crystal  symmetry  system  observed  theory  remark  result
Co3Al8  C2/m  (100) surface, 4.0 Å film  -  DFT (LDA)  -  mean distance to the nearest neighbour 2.353 Å; distance between the film's outermost nuclei 2.905 Å; shortest distance between two atoms 2.267 Å
Ga3Al3N5P  P3m1  Zn substituting for Al (site 2 of 3), 1 in 9  -  DFT (r2SCAN)  -  lattice constant a 3.238 Å; lattice constant c 16.24 Å; mean distance from the doped site to its 4 nearest neighbours 2.081 Å; change in volume per atom 0.422 %
La<sub>2</sub>IrAgSb<sub>2</sub>(11-20) slab  No. 160  thickness t = 7.1 Å  -  DFT-PBE  -  electron affinity 3.2 eV
α-NaFeO2-type sodium indate  -  ε<sub>biaxial</sub> = +2.4%, strain plane (0001) in the ordered-cell basis  unstrained NaInO2 (CsCl2I type, R-3m): a = 3.235, c = 16.35 Å  DFT-PBE  -  lattice constant a 3.365 Å; lattice constant c 16.39 Å
AlNbO4  Pbcn  (010) surface, 5.6 Å film  -  DFT (r2SCAN)  -  electron affinity 3.4 eV
body-centered cubic molybdenum  -  neutral N<sub>i</sub> defect, periodic cell with 32 atoms  -  r2SCAN+D3(BJ)-ATM  -  density of states within about 0.4 eV of the Fermi level 0.637 states/eV per atom
orthorhombic yttrium monoaluminate(100) slab  -  thickness t = 10.7 Å  -  HSE06@PBE  -  computed smallest direct gap 5.235 eV
Si<sub>2</sub>CGe  No. 156  -  -  optB88-vdW  -  density of states within about 0.4 eV of the Fermi level 0.126 states/eV per atom
platinum dialuminide(100) slab  No. 140  thickness t = 15.2 Å  -  DFT (r2SCAN)  -  work function 4.2 eV
nickel hexathiohypodiphosphate  No. 12  neutral Vac<sub>P</sub> defect, periodic cell with 30 atoms  -  rev-vdW-DF2  -  net spin moment of the cell 3 μB; largest spin moment on one atom 0.784 μB
Ti2ZrCN2  I4/mmm  (110) surface, 6.6 Å film  -  PET-OMAD-S (machine-learned potential)  -  surface energy 1.3 J/m²
Al<sub>4</sub>Ga<sub>2</sub>Se<sub>3</sub>S<sub>3</sub>  -  freestanding sheet  -  DFT-PBE  doubtful: the cell and its end members may not have kept one structure  energy of mixing from Al2SeS and Ga2SeS as such sheets -12.73 meV/atom
Ge3Si  P-1  neutral Si-on-Ge antisite (next to 2 Ge and 2 Si), 32-atom cell, Si-rich  -  DFT-PBEsol  -  formation energy 0.0 eV
Na<sub>5</sub>Li  No. 164  -  -  DFT-PBEsol  -  density 1.006 g/cm³; mean distance to the nearest neighbour 3.451 Å; lattice constant a 5.744 Å; lattice constant c 7.045 Å; mean distance from Li to its 8 nearest neighbours 3.505 Å; mean distance from Na to its 8 nearest neighbours 3.522 Å
Bi<sub>4</sub>Sb<sub>4</sub>S<sub>6</sub>Te<sub>3</sub>Se<sub>3</sub>  No. 6  -  -  PBE+D3(BJ)  -  mean distance from Se to its 3 nearest neighbours 2.958 Å; mean distance from Te to its 3 nearest neighbours 3.060 Å
In<sub>2</sub>SeS  No. 156  -  -  PBE+D3(BJ)  -  shear modulus (Hill average) 15.64 GPa; Young's modulus (Hill average) 39.60 GPa; elastic constant C11 68.03 GPa; elastic constant C12 23.37 GPa; elastic constant C13 13.43 GPa; elastic constant C33 34.85 GPa
HfSnS2Se2  P2/m  -  -  PBE+D3(BJ)  -  volume 24 Å³ per atom
CdZn<sub>3</sub>S<sub>4</sub>(010) slab  No. 38  thickness t = 4.7 Å  -  DFT-PBEsol  -  surface energy 1.5 J/m²
MgScIn<sub>5</sub>HfO<sub>12</sub>  No. 5  -  -  hybrid DFT (HSE06)  doubtful: it includes the strain energy of another functional's geometry  energy of mixing from MgSc6HfO12 and MgIn6HfO12 in the C2 structure -6.764 meV/atom
α-tin(II) oxide  -  freestanding sheet, layer count 1  SnO (P4/nmm): ionisation energy 4.65 eV (film, p-type, measured in air, photoelectron spectroscopy in air)  WC  -  ionization energy 5.4 eV
As<sub>2</sub>SSe<sub>2</sub>  -  P<sub>S</sub> defect (1-fold site) in a sheet, 16.7% P substitution  -  DFT-PBEsol  doubtful  work function 5.0 eV
Zr<sub>2</sub>CN  No. 123  -  -  DFT (LDA)  -  density of states within about 0.4 eV of the Fermi level 0.264 states/eV per atom
Ga<sub>2</sub>AlAsSb<sub>2</sub>(100) slab  No. 44  thickness t = 6.4 Å  -  HSE06@PBE  -  electron affinity 4.4 eV
InGaAlPAs<sub>2</sub>  No. 9  -  -  PET-MAD-S 1.6 (machine-learned potential)  -  shear modulus (Hill average) 37.34 GPa; Young's modulus (Hill average) 94.17 GPa; highest zone-centre vibration of the computed cell 392.1 cm⁻¹; energy of mixing from In2AlPAs2 and Ga2AlPAs2 in the Cm structure 4.669 meV/atom
HfNi<sub>2</sub>Si<sub>2</sub>  No. 139  Pt<sub>Ni</sub> defect, 1 out of 10  -  DFT-PBEsol  -  lattice constant a 3.733 Å; lattice constant c 9.671 Å; mean distance from the doped site to its 4 nearest neighbours 2.358 Å; change in volume per atom 1.935 %
K<sub>3</sub>TaO<sub>8</sub>  No. 121  neutral Vac<sub>O</sub> defect (5-fold site), 24-atom supercell, elemental reference states  -  DFT (LDA)  doubtful: it includes the strain energy of another functional's geometry  formation energy 0.4 eV
CdZnTe2  -  (110) film, about 9 Å thick, with S for the outermost Te  -  revPBE  -  electron affinity 4.2 eV
PtPdSi<sub>2</sub>  No. 11  neutral Vac<sub>Pd</sub> defect, periodic cell with 32 atoms  -  DFT-PBEsol  -  mean outward shift of the defect site's first shell of neighbours -0.094 Å; largest shift of a host atom 0.237 Å
Cu2Ag2SO  Cmm2  -  -  DFT-PBE  doubtful: the cell and its end members may not have kept one structure  energy of mixing from Ag4SO and Cu4SO in the P-43m structure -18.48 meV/atom
antiperovskite Ti<sub>3</sub>TlC  -  neutral Vac<sub>Tl</sub> defect, periodic cell with 35 atoms  -  DFT-PBEsol  -  density of states within about 0.4 eV of the Fermi level 0.834 states/eV per atom
4H-SiC  P63mc  -  SiC (R3m): volume 10.34 Å³/atom (diffraction)  SevenNet-l3i5 (machine-learned potential)  -  volume 10 Å³ per atom
Y<sub>2</sub>Sc<sub>3</sub>N<sub>5</sub>  No. 71  C<sub>N</sub> defect (next to 4 Sc and 2 Y), 10% C substitution  -  DFT (r2SCAN)  -  lattice constant a 3.302 Å; lattice constant b 4.719 Å; lattice constant c 16.58 Å; mean distance from the doped site to its 6 nearest neighbours 2.357 Å; change in volume per atom 1.178 %